Q: What does rSCAN give for Ni [I4/mmm]?
A: The largest local magnetic moment (spin contribution) is 0.232 μB.
Experiment gives Ni (Fm-3m) an ordered moment of 0.6 μB (for Ni, reduced to saturation at 0 K).

Task: estimate the PBE+U result for ScCoBO4 [Pmc21].
Answer: largest local magnetic moment (spin contribution) 2.730 μB

Q: What does PBEsol give for MgCdCu2O4 [Pm] (ordering with Pm symmetry, 62% of pairs unlike)?
A: The largest local magnetic moment (spin contribution) is 0.511 μB and the relative energy vs. the Pm ordering with 46% heteroatomic pairs is -0.338 meV per atom.

Q: What does LAK give for Mn3SSe2 [C2/m] (ε_biax = +4.5% in the (010) plane)?
A: The largest local magnetic moment (spin contribution) is 4.348 μB.

Task: estimate the r2SCAN result for Rb2Li3FeO4 [Ibam].
Answer: largest local magnetic moment (spin contribution) 3.900 μB

Task: estimate the PBE result for Ti3CoB8 [P6/mmm].
Answer: largest local magnetic moment (spin contribution) 0.000 μB

Q: What does PBEsol give for layered perovskite K2MnF4?
A: The largest local magnetic moment (spin contribution) is 4.377 μB.
Measurements on it find an ordered moment of 4.54 μB (K2NiF4 type, single crystal, for Mn, 4.2 K, neutron scattering).

Q: What does HSE06 give for a sheet of VSn2S6?
A: The largest local magnetic moment (spin contribution) is 1.280 μB.